LiRhGa2 in Fm-3m
functional: RPBE
lattice parameter a: 6.1358 angstrom
lab value: a = 6.007 Å (diffraction)